compound	symmetry	system	method	remark	result	lab value
DyGa3	R-3m	-	r2SCAN	4f moments left out	net magnetic moment μ 0.00 μB/atom	-
Zn2InGaAs2S2	Pm	-	r2SCAN	-	average volume per atom 22.5 Å3/atom	-
LiAlTe2	I-42d	-	HSE06+D3	-	average volume per atom 28.0 Å3/atom	-
Li2ZnF4	Fd-3m	temperature: 300	Boltzmann equation in PET-MAD, on a structure that the potential relaxed and DFT didn't	-	proportion of lattice thermal conductivity due to interband phonon tunnelling at room temperature (Boltzmann transport, machine-learned interatomic potential) 20.00 %; τ_4ph⁻¹/τ_tot⁻¹ for heat-carrying phonons at room temperature (machine-learned potential, Boltzmann equation) 10.0 %; phonon MFP at 50% of cumulative κL at room temperature from the Boltzmann transport equation with an MLIP 9.8 nm; a-axis lattice thermal conductivity at room temperature (BTE, machine-learned potential) 3.08 W/mK; lattice thermal conductivity along the b axis at room temperature from the Boltzmann transport equation with a machine-learning potential 3.08 W/mK; lattice thermal conductivity κL in the c direction at room temperature from the phonon BTE with a machine learning interatomic potential 3.08 W/mK	-
C15 HfMo2	-	(311) facet	r2SCAN	-	surface energy per unit area 2.84 J/m²	-
Sr3NiO4	Pmmm	-	r²SCAN+rVV10	-	formation energy -2.60 eV/atom	-
lambda-lanthanum orthoborate	-	-	HSE06	-	average volume per atom 12.4 Å3/atom	volume = 12.39 Å³/atom (296 K, diffraction)
SbTe5	P2/m	(011) surface	r²SCAN+rVV10	perhaps lowered by a distortion	surface energy per unit area 0.33 J/m²	-
MnFe2Pt	P4/mmm	-	r2SCAN	-	B0 160 GPa	-
HfGeTe4	Pm	temperature: 300	r²SCAN+rVV10	-	mean κ_lat at room temperature with no phonon–isotope scattering (r2SCAN phonon BTE) 2.70 W/mK; r2SCAN BTE 4ph share of heat-carrying phonon scattering at room temperature 4.5 %; r2SCAN BTE mean free path Λ50 at 50% thermal conductivity accumulation at room temperature 44.0 nm	-
stishovite (SiO2)	P42/mnm	-	r2SCAN	-	density ρ 4.27 g/cm3; cohesion energy 6.33 eV/atom	density = 4.29 g/cm³ (stishovite, quenched, zero pressure), cohesive energy = 1809.7 kJ/mol (stishovite, 298 K, enthalpy of atomisation from thermochemical data)
CdZnGe2P4	I-4	-	TASK	-	calculated direct–fundamental bandgap difference (TASK) 0.18 eV	-
Fe8Co7Ni	R3m	-	r2SCAN	-	average volume per atom 11.4 Å3/atom	-
Ta2C	Pnnm	-	r2SCAN	-	formation energy -0.65 eV/atom	Ta2C (P-3m1): formation enthalpy = -203 kJ/mol (298 K)
Cs5Na4Bi	P4/m	-	r²SCAN+rVV10	-	formation energy -0.08 eV/atom	-
Cs2AgNbTe4	Fddd	temperature: 300	Boltzmann equation in the hybrid HSE06	-	Tr(κph)/3 at room temperature at the HSE06 level 0.23 W/mK; phonon thermal conductivity κph in the direction where it is lowest, from the Boltzmann equation with HSE06 at room temperature 0.14 W/mK; anisotropy factor κ_lat(max)/κ_lat(min) at room temperature from the BTE with the HSE06 hybrid functional 2.57; mean frequency-normalised phonon linewidth at room temperature from HSE06 Boltzmann transport 7.05 %; HSE06 BTE fraction of phonon thermal conductivity arising from intermode tunneling at room temperature 30.18 %	-
Cu2ZnO2	P4_12_12	-	r2SCAN	-	modulus of rigidity (G) 26 GPa; Young's modulus (Y) 73 GPa	-
Ni2O3 (nickelic oxide)	P2/m	temperature: 300	Boltzmann equation in r²SCAN+U	-	mean phonon Γ/ω (r2SCAN+U, 300 K) 0.8 %; wave-like tunneling fraction of the lattice thermal conductivity at room temperature from the Boltzmann transport equation with r2SCAN+U 1.72 %	-
Zn3SiAs4	I-42m	-	r²SCAN+rVV10	-	density ρ 5.06 g/cm3; energy relative to the most stable decomposition products 99 meV/atom; cohesion energy 2.90 eV/atom; density of states at the Fermi level 0.49 per eV per atom	-
Ti4NbCN4	I4/mmm	-	r2SCAN	-	density ρ 5.92 g/cm3; cohesion energy 6.84 eV/atom; density of states at the Fermi level 0.416 per eV per atom	-
Sc2ZrTiN4	R-3m	-	isotropic Eliashberg theory in r²SCAN	-	Tc (isotropic Migdal–Eliashberg) 3.1 K	-
Mo19Si5	Pmmm	-	r2SCAN	-	modulus of rigidity (G) 126 GPa; Young's modulus (Y) 325 GPa	-
Be3Ti4N6	R3m	-	anisotropic Eliashberg theory in PBEsol	-	Tc (aniso. Eliashberg) 2.5 K	-
Ga2HfS4	P3m1	-	r²SCAN+rVV10	-	average volume per atom 22.1 Å3/atom	-